DFT-HSE06 gives Li2PbNiO4 (space group Imma) a computed energy band gap of 2.31 eV.
DFT-HSE06 predicts that Fr$_{3}$YF$_{7}$ (space group Cm, No. 8) has a computed energy band gap of 2.89 eV.
DFT-HSE06 gives Pb$_{3}$O(OH)$_{2}$I$_{2}$ (space group C2/m, No. 12) a computed energy band gap of 3.17 eV.
DFT-HSE06 gives HgCd4Te5 (space group R3m) a computed energy band gap of 1.03 eV. Experimentally, HgCd4Te5 (alloy, F-43m) has a band gap of 1.05 eV (300 K, optical transmission).
DFT-HSE06 predicts that Na$_{2}$TlVCl$_{6}$ (space group P1, No. 1) has a computed energy band gap of 2.62 eV.
r2SCAN+rVV10 predicts that Rb$_{2}$CrU$_{2}$Se$_{6}$ (space group C2/m, No. 12) has a computed energy band gap of 0.07 eV.
DFT-r2SCAN gives MgZnSi (space group F$\bar{4}$3m, No. 216) a computed energy band gap of 0.00 eV.
DFT-HSE06 predicts that strontium disulfide (SrS$_{2}$) (space group C2/c, No. 15) has a computed energy band gap of 2.48 eV. In the lab, SrS2 (C2/c) shows a band gap of 2.47 eV (nanostructure, diffuse reflectance).
DFT-HSE06 predicts that KNaLa$_{2}$Br$_{8}$ (space group P2/m, No. 10) has a computed energy band gap of 4.76 eV.
DFT-HSE06 gives Li(H$_{2}$Se)(SeH) (space group C2/m, No. 12) a computed energy band gap of 4.23 eV.
DFT-HSE06 gives SrAl$_{2}$SnSi (space group P3m1, No. 156) a computed energy band gap of 0.00 eV.
DFT-r2SCAN gives KLu(SO$_{4}$)$_{2}$ (space group R$\bar{3}$, No. 148) a computed energy band gap of 6.68 eV.
DFT-HSE06 gives AgInF$_{4}$ (space group C2/c, No. 15) a computed energy band gap of 2.96 eV.
r2SCAN+U predicts that CoSb3(PO4)6 (space group P1) has a computed energy band gap of 2.08 eV.
DFT-HSE06 gives NaUSb$_{2}$S$_{6}$ (space group R3, No. 146) a computed energy band gap of 1.96 eV.
DFT-r2SCAN gives Ca$_{2}$LaMg$_{2}$In$_{2}$ (space group R$\bar{3}$m, No. 166) a computed energy band gap of 0.00 eV.
DFT-HSE06 predicts that PtSnO$_{4}$ (space group C2/m, No. 12) has a computed energy band gap of 3.80 eV.
DFT-HSE06 gives CsCuCl$_{6}$ (space group P$\bar{1}$, No. 2) a computed energy band gap of 1.75 eV.
DFT-HSE06 gives Li$_{3}$CaVN$_{3}$ (space group R$\bar{3}$, No. 148) a computed energy band gap of 3.64 eV.
DFT-HSE06 predicts that elpasolite Rb$_{2}$NaScF$_{6}$ has a computed energy band gap of 9.38 eV.
GW (G0W0@HSE06) predicts that In$_{4}$SbAs$_{3}$ (space group P$\bar{4}$3m, No. 215) has a computed energy band gap of 0.20 eV.
DFT-HSE06 predicts that RbPbPO$_{4}$ (space group P2$_{1}$/m, No. 11) has a computed energy band gap of 4.84 eV.
DFT-HSE06 gives C10H15N3O5 (space group P21) a computed energy band gap of 4.73 eV.
DFT-HSE06 gives In2GaCrBr6 (space group R-3) a computed energy band gap of 1.55 eV.